Simulation summary

compound, theory, unit-cell parameter a [Å], measured
cubic calcium zirconium trioxide, LDA, 4.064, a = 4.02 Å (diffraction)